orthorhombic calcium metaplumbate by HSE06 => volume 13.5 A^3/atom
Sc3CuAl2 (P4/mmm, tetragonal) by r2SCAN => volume 18.6 A^3/atom
NbFe3 (Pm-3m, cubic) by SevenNet-0 (machine-learned potential) => volume 12.9 A^3/atom
Na2Li2ZrSO3 (Cm) by HSE06 => volume 13.5 A^3/atom
Fr3KCl4 (Cmmm, orthorhombic) by PBEsol => volume 40.4 A^3/atom
LaScNi2Sn2 (P-3m1, trigonal) by PET-OMAD-S (machine-learned potential) => volume 20.3 A^3/atom
MnSbS2Cl (Pnma, orthorhombic) by r2SCAN (remark: not the ground state) => volume 22.5 A^3/atom
Sc3MgO (Pm-3m, cubic) by r2SCAN => volume 18.0 A^3/atom
GeSbTe (Pnna) by rVV10 => volume 33.6 A^3/atom
Sc6PtTe2 (P-62m, hexagonal) by r2SCAN => volume 22.2 A^3/atom
Pd4Cu (Fmmm, orthorhombic) by HSE06 => volume 14.4 A^3/atom
HfIr3 (Pm-3m) by TM => volume 15.1 A^3/atom; vs experiment: volume = 15.13 Å³/atom (diffraction)